1. In2SbAs (space group #115): LDA average volume per atom 31 A^3/atom
2. AuAg4In (space group P3m1): r²SCAN electron-phonon resistivity at 300 K 6 μΩ cm
3. PtAgCuAl3 (space group #25): vdW-DF-cx average DOS within approximately ±0.2 eV of the Fermi level 0.387 states/eV per atom
4. Ti2N2O (space group #139): PBEsol (remark: doubtful) reciprocal of the direction-averaged inverse hole effective mass 0.510 m₀
5. Hf3PtS3Se5 (space group #156): rVV10 formation energy -1.2 eV/atom
6. Hf2NbAu (space group P4/mmm): HSE06 average volume per atom 20 A^3/atom
7. Ir3Ni3Ge2Si (space group #189): HSE06 average DOS within approximately ±0.2 eV of the Fermi level 0.376 states/eV per atom
8. Mg2AuAg (space group Fm-3m), started as Fm-3m: PBEsol electron-phonon resistivity at 300 K 5 μΩ cm
9. In4Se3 (tetraindium triselenide) (space group #166): HSE06 average volume per atom 27 A^3/atom
10. Y2CuAu (space group #225), on the lattice of Y2CuGa: LDA average DOS within approximately ±0.2 eV of the Fermi level 0.594 states/eV per atom, mean magnitude of the group velocity on the Fermi surface 4.606 10⁵ m/s
11. CdY4Se7 (space group #8): PBEsol+U reciprocal of the direction-averaged inverse hole effective mass 0.518 m₀
12. zircon lutetium vanadate, -1% uniaxial strain along [110]: PBEsol calculated minimum direct band gap 2.912 eV [lab value: unstrained LuVO4 (I41/amd): band gap = 3.79 eV (normal-incidence reflectance maximum)]
13. Mo3WO12 (space group #6): HSE06 average distance from W to its 6 nearest neighbors 1.943 angstrom, average distance from Mo to its 6 nearest neighbors 1.940 angstrom
14. MoTa2W3 (space group #38): r²SCAN EPC constant λ 0.195, mean free path le of conduction electrons at 300 K 22.23 nm
15. MgGa2Se3Te (space group #1), -0.75% uniaxial strain along [010]: SCAN+rVV10 average volume per atom 27 A^3/atom
16. As4Se3 (space group R-3m), -0.75% uniaxial strain along [1-100]: r²SCAN+D3(BJ) energy relative to the unstrained structure 0.341 meV per atom, σ_uniaxial (tensile > 0) -0.646 GPa
17. K2TeBr4I2 (space group #87), -1.5% biaxial strain in the (001) plane: r²SCAN wavenumber of the lowest-lying optical phonon at the Brillouin zone centre (negative if imaginary) 18.68 cm^-1, direction-averaged optical dielectric constant 4.200, long-wavelength index of refraction (isotropic average) 2.049, birefringence (ne − no) 0.176
18. KLi2F3 (space group #71), -0.8% biaxial strain in the (010) plane: rSCAN calculated minimum direct band gap 8.063 eV
19. MgHg2Zn2S5 (space group #119): r²SCAN calculated minimum direct band gap 1.101 eV
20. LiAsN2 (space group #122): r²SCAN wavenumber of the lowest-lying optical phonon at the Brillouin zone centre (negative if imaginary) 296.6 cm^-1, direction-averaged optical dielectric constant 4.637, long-wavelength index of refraction (isotropic average) 2.153, birefringence (ne − no) 0.092
21. NaLiIn2O4 (space group #82): r²SCAN reciprocal of the direction-averaged inverse hole effective mass 1.121 m₀, ω_max(Γ) of the simulation cell 615.4 cm^-1
22. β-gallium sesquioxide, -1% biaxial strain in the (001) plane: r²SCAN+D3(BJ)-ATM calculated minimum direct band gap 3.189 eV [lab value: unstrained Ga2O3 (β, C2/m): smallest direct gap = 4.9 eV (ARPES)]
23. SiGe (space group #69), -1% biaxial strain in the (001) plane: PET-OMAD-S (machine-learned potential) average volume per atom 22 A^3/atom
24. Ta2WTiC4 (space group #38): PBEsol θD^el 516.5 K
25. MoRuCu (space group I4mm): RPA@r²SCAN formation energy 0.2 eV/atom
26. CaMgZn2Al (space group I-4m2), +1.5% biaxial strain in the (001) plane, other dimensions held: PET-OMat-S (machine-learned potential) energy relative to the unstrained structure 2.819 meV per atom, average in-plane stress (σxx + σyy)/2 (tensile > 0) 1.383 GPa
27. SrAu2Si2 (space group #139): optPBE-vdW average DOS within approximately ±0.2 eV of the Fermi level 0.322 states/eV per atom
28. GeSn6C (space group #156), +2.4% biaxial strain in the (0001) plane: r²SCAN a 4.382 angstrom, c-axis lattice parameter 14.29 angstrom, density 5.569 g/cm3, ⟨dNN⟩ 2.563 angstrom, shortest bond length from C to its first coordination sphere 2.209 angstrom, maximum first-shell bond length around carbon 2.209 angstrom
29. Sc3Sb2 (space group #166), on the lattice of Sc3Bi2: PBEsol average DOS within approximately ±0.2 eV of the Fermi level 1.012 states/eV per atom
30. K2NbF4 (space group #139): LDA average volume per atom 16 A^3/atom
31. LaPb2 (space group #141): LDA calculated band gap 0.0 eV
32. SrMg5P4 (space group #164): SG4 wavenumber of the lowest-lying optical phonon at the Brillouin zone centre (negative if imaginary) 89.54 cm^-1, direction-averaged optical dielectric constant 8.843, long-wavelength index of refraction (isotropic average) 2.974, birefringence (ne − no) 0.101